Simulation summary

formula & space group & system & observed & method & remark & result \\
\hline
BeSnPSb & Cc & - & - & PET-MAD-S 1.6 (machine-learned potential) & - & polycrystalline shear modulus in the Voigt-Reuss-Hill approximation 39.62 GPa; modulus of elasticity (Hill average) 97.78 GPa; Hill-averaged Poisson ratio 0.234; longitudinal wave velocity of the polycrystalline aggregate 4.804 km/s; polycrystalline transverse sound velocity 2.832 km/s; Debye temperature from elastic constants 325.9 K \\
MnPd2Au & Fm-3m & - & - & LDA & - & volume 15 A^3/atom \\
FeCuSb & P4/nmm, No. 129 & - & - & PET-OMat-S (machine-learned potential) & - & enthalpy of formation 0.0 eV atom⁻¹ \\
TiHfAsB & P6$_3$mc, No. 186 & - & - & r2SCAN & - & elastic stiffness coefficient c$_{33}$ 290.9 GPa; elastic stiffness coefficient c$_{44}$ 135.1 GPa; Hill-averaged Poisson ratio 0.241; longitudinal wave velocity of the polycrystalline aggregate 5.751 km/s; polycrystalline transverse sound velocity 3.360 km/s; Debye temperature from elastic constants 444.6 K \\
Sn$_3$Cr & I4/mmm, No. 139 & - & - & PBEsol & - & calculated band gap 0.0 eV \\
VTlF$_8$ & Amm2, No. 38 & uniaxial strain ∥ [001]: +1% & - & HSE06 & - & longest V bond length in the first coordination shell 1.954 Å; average transverse strain -0.385 % \\
Cs3VO4 & Imm2 & on the lattice of Cs3TaO4 & - & HLE17 & - & electron band mass 2.84 m_e \\
BaAuAlH6 & F-43m, #216 & - & - & PBEsol & - & calculated band gap 0.0 eV \\
MoWNbTa & F-43m, No. 216 & uniaxial strain ∥ [001]: +1.5% & - & HISS & - & calculated band gap 0.0 eV \\
PbS & Cmcm & - & PbS (Fm-3m): hole mass = 0.1 m_e & vdW-DF-C09 & - & hole effective mass (harmonic mean over directions) 0.197 m_e \\
MoTlBr6 & Fm-3m & - & - & PBEsol+DMFT & - & max. long-lived d moment (PM state) 0.984 Bohr magnetons; max. instantaneous d moment 1.867 Bohr magnetons; quasiparticle mass enhancement 1/Z 1.705 \\
LaZr2Al & Cmcm & - & - & r2SCAN & - & crystal density 5.484 g/cm^3; nearest-neighbor distance averaged over all atoms 3.064 Å; unit-cell parameter a 4.535 Å; cell length b 20.80 Å; cell parameter along the c axis 4.472 Å; Al-site bond length averaged over the 9 nearest neighbours 3.170 Å \\
SrB2S4 & R-3 & +2% biaxial strain in the (0001) plane & - & HSE06 & - & electron band mass 1.36 m_e \\
In$_2$Ag$_4$Au$_3$ & C2/m, No. 12 & - & - & r2SCAN & - & volume 18 A^3/atom \\
InPtSr & Pnma, No. 62 & - & - & HSEsol+SOC & - & calculated band gap 0.0 eV \\
NiZnO$_2$ & Pmmm, No. 47 & - & - & EV93 & - & largest local magnetic moment (spin contribution) 1.432 Bohr magnetons \\
GaTl$_2$Cs$_3$O$_6$ & C2/m, No. 12 & +0.75% (010) biaxial strain & - & PBEsol & doubtful & hole effective mass (harmonic mean over directions) 1.644 m_e \\
Cr$_6$O & P-31m, No. 162 & - & - & PBEsol & without LO-TO splitting & highest Γ-point phonon frequency 585 cm⁻¹ \\
MnSe & P6$_3$/mmc, No. 194 & - & - & revTPSS & - & net magnetic moment μ 0.0 μ_B/atom \\
2H-TaTe$_2$ & P6$_3$/mmc, No. 194 & - & TaTe2 (C2/m): volume = 26.32 Å³/atom (diffraction) & rVV10 & - & volume 28 A^3/atom \\
Sn$_2$Ag$_7$ & P-3m1, No. 164 & - & - & MS0 & - & density of states N(E) averaged over approximately E$_F$ ± 0.2 eV 0.233 states/eV per atom \\
CdSiP$_2$ & I-42d, No. 122 & +1.5% (001) biaxial strain & - & PBEsol & - & volume 21 A^3/atom \\
GaZnSr$_2$ & R3m, No. 160 & - & - & PBEsol & - & volume 34 A^3/atom \\
Zn$_7$S$_3$Te$_4$ & R3m, No. 160 & - & - & r2SCAN & - & volume 25 A^3/atom \\
PtNi$_3$Rh$_4$Ge$_4$ & P-43m, No. 215 & at p = 12 GPa & - & r2SCAN & - & unit-cell parameter a 5.512 Å; crystal density 10.64 g/cm^3; nearest-neighbor distance averaged over all atoms 2.371 Å; shortest Pt nearest-neighbour distance 2.434 Å; longest Pt bond length in the first coordination shell 2.434 Å; dilatation ΔV/V -5.408 % \\
gamma''-NbNi3 & I4/mmm & - & - & SOGGA11 & - & density of states N(E) averaged over approximately E$_F$ ± 0.2 eV 0.485 states/eV per atom; mean carrier speed at the Fermi energy 3.610 10⁵ m/s \\
C$_{26}$H$_{20}$N$_2$O$_4$Se$_4$ & C2/c, No. 15 & - & - & rVV10 & - & enthalpy of formation -0.1 eV atom⁻¹ \\
C2H5N3O3 & Cc & at 4 GPa & - & HISS & - & calculated band gap 5.2 eV \\
V$_3$BaO$_8$ & C2/m, No. 12 & - & - & r2SCAN & - & crystal density 3.824 g/cm^3; nearest-neighbor distance averaged over all atoms 1.808 Å; unit-cell parameter a 8.743 Å; cell length b 5.521 Å; cell parameter along the c axis 7.536 Å; β (conventional cell) 93.43 ° \\
Ni$_2$CoIr$_5$ & I4/mmm, No. 139 & - & - & PBEsol+DMFT & - & max. long-lived d moment (PM state) 0.700 Bohr magnetons; max. instantaneous d moment 1.581 Bohr magnetons; quasiparticle mass enhancement 1/Z 1.332 \\
PuCo2 & Fd-3m & - & - & LDA & doubtful & net magnetic moment μ 1.2 μ_B/atom \\
AuCs$_2$H$_5$ & I4mm, No. 107 & - & - & PBEsol+D4 & - & electron band mass 0.71 m_e \\